DFT results

[PBEsol] NbMoN2 [P-6m2], (11-20) surface, 7.3 Å film: work function = 4.1 eV
[PBE] marcasite-type ruthenium diarsenide(100) [Pnnm], d_slab = 13.6 Å: work function = 4.7 eV
[HSE06] Ga2TeSe [R3m], 2D sheet, 3-layer: calculated band gap = 1.3 eV [measured: GaTe0.5Se0.5 (alloy, monoclinic, C2/m): band gap = 1.8 eV (nanostructure, photoluminescence)]
[PBEsol] Ni6In2BiSb [Pmm2], substitutional manganese on the nickel site (Mn_Ni) (next to 1 Bi, 2 In, 6 Ni and 2 Sb), dopant: Mn, 8.33%: density of states within about 0.4 eV of the Fermi level = 0.652 states/eV per atom, spin polarisation near the Fermi level = -9.34 %, net spin moment of the cell = 3.25 μB, largest spin moment on one atom = 2.478 μB
[PBE+D3(BJ)] SnSSe [Cm], 2D sheet, layer count 1: mean distance to the nearest neighbour = 2.624 Å, height between the outermost atoms = 3.254 Å, lattice constant a = 3.741 Å, lattice constant b = 19.40 Å
[PBE+D3(BJ)] MgZn2Te3 [Imm2], neutral tellurium monovacancy (V_Te) (next to 2 Mg and 2 Zn), 30-atom cell, chemical potentials of the pure elements (remark: doubtful: it includes the strain energy of another functional's geometry): defect formation energy = 3.0 eV
[PBE] GaAlB2N4 [P3m1], neutral boron on the gallium site (B_Ga), 32-atom cell, chemical potentials of the pure elements (remark: doubtful: it includes the strain energy of another functional's geometry): defect formation energy = -2.7 eV
[PET-OMat-S (machine-learned potential)] half-Heusler ScPtBi: highest zone-centre vibration of the computed cell = 220.0 cm⁻¹